How well do first-principles methods describe B2 GdMg?

### Net moment
| source | value | notes |
|---|---|---|
| PBE | 3.784 μB/atom | calculated |
| PBEsol | 3.811 μB/atom | calculated |
| r²SCAN | 3.959 μB/atom | calculated |
| measured | 2.5 μB/atom | roughly, the net moment of a canted state, at a low temperature, by magnetisation measurements |